First-principles data

Formula  Space group  Case  Theory  Result  measured
hafnium indium carbide MAX phase  -  -  r2SCAN0  volume 18 Å3/atom  -
K2AgVS4  Fddd  r2SCAN+rVV10 optimized structure  r2SCAN0  computed lowest direct bandgap 3.29 eV  -
topaz-OH (Al2SiO4(OH)2)  Pnma  -  rev-vdW-DF2  elastic stiffness coefficient c33 260 GPa; elastic stiffness coefficient c44 107 GPa; elastic stiffness coefficient c66 93.7 GPa  -
lead chromate (PbCrO4)  P2_1/c  -  PBEsol, at 300 K with vibrations, on the crystal relaxed again in that  volume 15 Å3/atom  volume = 14.67 Å³/atom (diffraction)
benitoite (BaTiSi3O9)  -  -  AM05  bulk modulus B_0 111 GPa  bulk modulus = 117.9 GPa (benitoite, low-pressure hexagonal, single crystal, single-crystal X-ray diffraction compression)
orthorhombic palladium disulfide  -  -  MACE-MPA-0 (a learned potential that was trained on PBE), at its own relaxed structure and not DFT's  E_form -0.3 eV per atom  formation enthalpy = -19.4 kcal/mol (298 K)
beta-silicon carbide  -  -  rev-vdW-DF2  zone-center transverse-optic mode frequency ω_TO 779 cm-1  zone-centre TO phonon = 793 cm⁻¹ (3C (zincblende), inelastic X-ray scattering)
portlandite (calcium hydroxide)  -  -  PBE+D3  shear modulus (isotropic average) 23.2 GPa; polycrystalline Young's modulus E 58.2 GPa; Poisson's ratio (polycrystalline average) 0.254; elastic stiffness coefficient c11 106 GPa; elastic stiffness coefficient c12 33.4 GPa; elastic stiffness coefficient c13 13.6 GPa  shear modulus = 20.9 GPa (single crystal, Brillouin scattering), Young's modulus = 52.2 GPa (single crystal, Brillouin scattering), Poisson's ratio = 0.23 (single crystal, Brillouin scattering), C11 = 102.8 GPa (single crystal, Brillouin scattering), C12 = 32.1 GPa (single crystal, Brillouin scattering), C13 = 8.4 GPa (portlandite, single crystal, Brillouin spectroscopy)